DFT (r2SCAN) run on wurtzite MgTe, under biaxial strain of +1.5% in the (0001) plane finished: lattice constant a = 4.641 Å, lattice constant c = 7.361 Å, density = 3.674 g/cm³, mean distance to the nearest neighbour = 2.807 Å, shortest distance from Te to its first shell of neighbours = 2.807 Å, longest distance from Te to its first shell of neighbours = 2.818 Å; vs experiment: unstrained MgTe (wurtzite, P63mc): a = 4.53, c = 7.35 Å, density = 3.85 g/cm³
DFT-PBEsol run on SrFeRhP2 (I-4m2, No. 119) finished: volume = 17.0 Å³/atom
DFT-PBEsol run on ZnGeN2 (I-42d, No. 122) (remark: without LO-TO splitting) finished: highest zone-center phonon frequency = 743 cm-1; vs experiment: ZnGeN2 (Pna21): highest zone-centre phonon = 785.9 cm⁻¹ (single crystal, polarized micro-Raman)
hybrid DFT (HSE06) run on rocksalt BaO, under uniaxial strain of +2.4% in the [001] direction finished: density = 5.952 g/cm³, mean distance to the nearest neighbour = 2.748 Å, shortest distance from O to its first shell of neighbours = 2.748 Å, longest distance from O to its first shell of neighbours = 2.832 Å, mean transverse strain = -0.638 %; vs experiment: unstrained BaO (cubic, Fm-3m): density = 5.992 g/cm³ (single crystal, 298 K)
DFT (r2SCAN) run on CaAgZn2Al (Imm2, No. 44), in the SrAgZn2Al lattice finished: mean distance to the nearest neighbour = 2.745 Å, mean distance from the Ca site to its 16 nearest neighbours = 3.440 Å
hybrid DFT (HSE06) run on PtPbF6 (R-3), on the lattice of NiPbF6 finished: theoretical smallest direct gap = 4.618 eV
optB88-vdW run on WPd2Ag (P4/mmm) finished: density of states within about 0.2 eV of the Fermi level = 0.509 states/eV per atom, mean Fermi velocity = 5.774 10⁵ m/s
DFT (r2SCAN) run on ScYSe3 (P21/m, No. 11), in the ScBiSe3 lattice (remark: without LO-TO splitting) finished: highest zone-center phonon frequency = 291 cm-1
TASK run on Ga5AlN6 (Pmm2) finished: theoretical smallest direct gap = 3.140 eV
SOGGA run on CoPdSi (F-43m, No. 216) finished: elastic constant C44 = 50.90 GPa, Poisson's ratio (Hill average) = 0.348, longitudinal speed of sound in a polycrystal = 6.004 km/s, transverse speed of sound in a polycrystal = 2.900 km/s, elastic Debye temperature = 409.8 K
DFT (r2SCAN) run on Ga2Te5 (I4/m, No. 87), under biaxial strain of -2.4% in the (001) plane (remark: without LO-TO splitting) finished: highest zone-center phonon frequency = 238 cm-1
DFT (r2SCAN) run on V3W5 (Im-3m, No. 229), (110) in-plane biaxial strain of +1.5%, no out-of-plane cell relaxation finished: density of states within about 0.2 eV of the Fermi level = 0.592 states/eV per atom, energy relative to the unstrained cell = 12.65 meV/atom, mean in-plane stress, positive in tension = 8.670 GPa